| crystal | space group | system | lab value | method | remark | result |
|---|---|---|---|---|---|---|
| V2CAs2 | #12 | - | - | PBEsol+DMFT | - | maximum PM-phase persistent d-shell moment 0.163 μB; maximum equal-time d-shell moment 1.796 μB; quasi-particle mass in units of the bare band mass 1.160 |
| PbTe2 | #140 | +4.5% shear strain between [110] and [001] | - | GGA-PBEsol | without LO-TO splitting | highest phonon wavenumber at q = 0 (without LO–TO splitting) 167 1/cm |
| CdTe5 | #10 | on the lattice of MnTe5 | - | GGA-PBEsol | - | density of electronic states g(E) within roughly 0.4 eV on either side of the Fermi level 0.457 states/eV per atom; highest Γ-point phonon frequency of the simulation cell 139.2 1/cm |
| trigonal barium silicide | #164 | - | volume = 25.20 Å³/atom (diffraction) | r²SCAN+D3(BJ) | - | cell volume per atom 25.3 Å^3/atom |
| SrIn2Se4 | #97 | on the lattice of CaIn2Se4 | - | GGA-PBEsol | - | theoretical VBM–CBM gap 1.55 eV |
| Ti2PdAl3 | #166 | on the lattice of Zr2PdAl3 | - | PBEsol+SOC | - | theoretical VBM–CBM gap 0.00 eV |
| Zn2Cd3In2S8 | F222 | - | - | GGA-PBEsol | - | electron band mass 0.15 m_0 |
| Zr4PdZn | #123 | - | - | PET-OMat-S (machine-learned potential) | - | shear modulus (VRH average) 35.93 GPa; Young's modulus (Voigt–Reuss–Hill average) 96.48 GPa; elastic tensor component C11 148.9 GPa; elastic tensor component C12 67.68 GPa; elastic tensor component C13 92.66 GPa; elastic tensor component C33 115.5 GPa |
| SrAg4P2 | #166 | - | - | v2-sregTM | - | theoretical VBM–CBM gap 0.00 eV |
| Fe6ZnGe | #123 | - | - | SevenNet-0 (machine-learned potential) | - | cell volume per atom 12.3 Å^3/atom |
| Hf5Al | #65 | - | - | HSE | - | bulk elastic modulus 104 GPa |
| AgBC4N4 (silver tetracyanoborate) | #215 | - | - | PET-MAD-S 1.6+D3(BJ) (machine-learned potential) | - | cell volume per atom 18.6 Å^3/atom |
| TiAuInGa | #47 | - | - | r²SCAN+SOC | - | cell volume per atom 17.5 Å^3/atom |
| Cs2SrI3Cl | #71 | on the lattice of Cs2CaI3Cl | - | r²SCAN+D4 | without LO-TO splitting | highest phonon wavenumber at q = 0 (without LO–TO splitting) 328 1/cm |
| La2Cu4ZnHg3 | C222 | - | - | PET-OMat-S (machine-learned potential) | - | formation energy from the elements -0.20 eV atom⁻¹ |
| ordered Ga0.5Al0.5N | #160 | at 2 GPa | - | GGA-PBEsol | - | cell volume per atom 10.8 Å^3/atom |
| FeCo5Te6 | #148 | - | - | r²SCAN | - | formation energy from the elements 0.12 eV atom⁻¹ |
| SrCO3 | R3m | - | SrCO3 (Pnma): static permittivity = 8.9 | r²SCAN+D3(BJ)-ATM | - | static εr 7.7 |
| Sr4Ir4CdInSi2 | #107 | - | - | HSE | - | density of electronic states g(E) within roughly 0.4 eV on either side of the Fermi level 0.327 states/eV per atom; highest Γ-point phonon frequency of the simulation cell 394.9 1/cm; mixing energy relative to Sr2Ir2InSi and Sr2Ir2CdSi in the P4mm structure 2.452 meV per atom |
| ordered W0.5Mo0.5Si | #44 | - | - | r²SCAN+D3(BJ)-ATM+SOC | - | theoretical VBM–CBM gap 0.00 eV |
| YHfIr2 | #123 | - | - | GGA-PBEsol | - | density of electronic states g(E) within roughly 0.2 eV on either side of the Fermi level 0.620 states/eV per atom; average band velocity magnitude at EF 3.838 10⁵ m/s; shear modulus (VRH average) 56.77 GPa; Young's modulus (Voigt–Reuss–Hill average) 153.3 GPa; elastic tensor component C11 226.1 GPa; elastic tensor component C12 128.9 GPa |
| MnCo2Pd | P4mm | at 3 GPa | - | r²SCAN | without LO-TO splitting | highest phonon wavenumber at q = 0 (without LO–TO splitting) 271 1/cm |
| CrIr5 | Cmmm | - | - | SOGGA | - | formation energy from the elements -0.14 eV atom⁻¹ |
| Mg5Ni | #123 | - | - | MACE-MPA-0 (machine-learned potential) | without LO-TO splitting | highest phonon wavenumber at q = 0 (without LO–TO splitting) 252 1/cm |
| YPb2 | #63 | -0.75% biaxial strain in the (100) plane | - | GGA-PBEsol | - | softest optical mode frequency at q = 0 (negative if unstable) 38.14 1/cm |
| ε-tungsten hemicarbide | - | - | - | HSE12s | - | cell volume per atom 12.3 Å^3/atom |
| wurtzite-derived Mg2SbN3 | #36 | -0.8% uniaxial strain along [001] | - | PET-OMat-S (machine-learned potential) | - | average lattice thermal conductivity at room temperature 33.96 W/(m·K); mean κ_lat of the monoisotopic crystal at room temperature 35.18 W/(m·K) |
| Rb2ScInBr6 | #148 | - | - | HSE | - | theoretical VBM–CBM gap 3.36 eV |
| RuCd2 | #123 | - | - | r²SCAN | - | max. atomic spin moment ms 0.574 μB; intraband plasma frequency ωp (isotropic average) 4.813 eV; free-carrier plasma energy in the ab plane 4.915 eV; unscreened plasma frequency along c 4.601 eV; (ρλ)_avg over directions 13.03 10⁻¹⁶ Ω m²; ρλ perpendicular to the c-axis 13.19 10⁻¹⁶ Ω m² |
| CsCl-type rhodium aluminide | - | - | - | GGA-PBEsol | - | bulk elastic modulus 213 GPa |
| NaSrAlH6 | #216 | +4.5% shear strain between [001] and [110] | - | r²SCANh | - | theoretical VBM–CBM gap 3.80 eV |
| ordered NbSe0.75S0.25 | #187 | - | - | GGA-PBEsol | - | elastic tensor component C33 305.9 GPa; elastic tensor component C44 122.8 GPa; highest Γ-point phonon frequency of the simulation cell 377.0 1/cm; mixing energy relative to NbS and NbSe in the P-6m2 structure -17.39 meV per atom; νH 0.264; longitudinal wave speed cL in a polycrystal 5.981 km s⁻¹ |